Computed values

With PBE+D3(BJ), we obtain for monoclinic B3GaN2P2 (Cm, #8) ((001) plane strained biaxially by +1%) a theoretical VBM–CBM gap of 0.0 eV. With PET-OMat-S+D3(BJ) (machine-learned potential), we obtain for trigonal Te (pressure: 1.5 GPa) a softest optical mode frequency at q = 0 (negative if unstable) of 73.61 1/cm. Calculations on trigonal Co8NbTiW2 (P3m1, #156) with PET-OMat-S (machine-learned potential) (remark: without LO-TO splitting) yield a top zone-centre optical mode of 379 1/cm. With GW (G0W0@PBE), we obtain for cubic ordered In0.75Ga0.25P (P-43m, #215) a theoretical VBM–CBM gap of 1.4 eV. Experiment gives In0.75Ga0.25P (P63mc) a band gap of 1.6 eV (nanostructure, 10 K, photoluminescence assigned to band-to-band emission). Calculations on CrBO3 (R-3c) with MACE-MPA-0 (machine-learned potential) yield a mean atomic volume of 9 A^3/atom. Experiment gives it a volume of 8.59 Å³/atom (diffraction). Calculations on o-HfO2 (Pca21, #29) (uniaxially strained by +0.8% along [010]) with PBEsol yield a unit-cell edge length a of 5.192 Å, a b of 5.038 Å, a unit-cell edge length c of 5.011 Å, a density of 10.67 g/cm3, a mean distance to the closest neighbouring atom of 2.059 Å and a shortest Hf–neighbor distance in the first coordination shell of 2.032 Å. Experimentally, unstrained HfO2 (phase not stated) has a density of 10.1 g/cm³. Calculations on trigonal ordered ZnSe0.5Te0.5 (P3m1, #156) (uniaxially strained by -3.6% along [0001]) with HSE06@PBE yield a theoretical Eg^dir of 1.471 eV. When unstrained ZnSe0.5Te0.5 (alloy, F-43m) is measured, the band gap is 2.12 eV. With r2SCAN, we obtain for TaSi5C6 (P3m1) (-2.4% biaxial strain in the (11-20) plane, other dimensions held) an electronic density of states near the Fermi level (within about 0.4 eV) of 0.152 states/eV per atom and an avg. in-plane stress (+ = tension) of -15.04 GPa. With PBE, we obtain for trigonal ordered W0.75Mo0.25Fe2 (P3m1, #156) (+2% (10-10) biaxial strain, out-of-plane dimension fixed) (remark: doubtful) a theoretical VBM–CBM gap of 0.0 eV. With SevenNet-l3i5+D3(BJ) (machine-learned potential), we obtain for monoclinic MgO4Sn3 (Cm, #8) (remark: doubtful: it relaxed to a cell whose proportions differ from the given one's by over 8%) a formation enthalpy of -1.5 eV/atom. Calculations on ZrTiN2 (R-3m) (+0.8% biaxial strain in the (0001) plane) with PBE yield an electronic density of states near the Fermi level (within about 0.2 eV) of 0.389 states/eV per atom. Calculations on rhombohedral C7HfTa4W2 (R3m, #160) ((0001) plane strained biaxially by +1.5%) with r2SCAN yield an electronic density of states near the Fermi level (within about 0.4 eV) of 0.321 states/eV per atom, a strain energy of 8.282 meV atom⁻¹ and an avg. in-plane stress (+ = tension) of 7.710 GPa. Calculations on K2TaNbO6 (Fm-3m) with GW (G0W0@PBEsol) yield a theoretical VBM–CBM gap of 2.7 eV. In experiments on KTa0.5Nb0.5O3 (alloy), the band gap is 3.6 eV. With Vashishta (force field), we obtain for β-quartz O2Si (-3.6% (11-20) biaxial strain, out-of-plane dimension fixed) a strain energy of 13.98 meV atom⁻¹ and an avg. in-plane stress (+ = tension) of -5.049 GPa. With PBE+D3(BJ), we obtain for trigonal ordered Ga0.5Al0.5Sb (P3m1, #156) a mean atomic volume of 29 A^3/atom. With r2SCAN, we obtain for orthorhombic ordered Zr0.5Ti0.5MoSi2 (Pmm2, #25) a formation enthalpy of -0.3 eV/atom.